## trizinc diphosphide (Zn3P2) (space group Pn-3m)
PBEsol results
average volume per atom: 17.8 Å3/atom
experiment: Zn3P2 (P42/nmc): volume = 18.59 Å³/atom (diffraction)

## defect chalcopyrite cadmium gallium telluride (space group I-4), (001) in-plane biaxial strain of +1.2%
r2SCAN+D3(BJ) results
average volume per atom: 32.3 Å3/atom
experiment: unstrained CdGa2Te4 (I-4): volume = 31.32 Å³/atom (diffraction)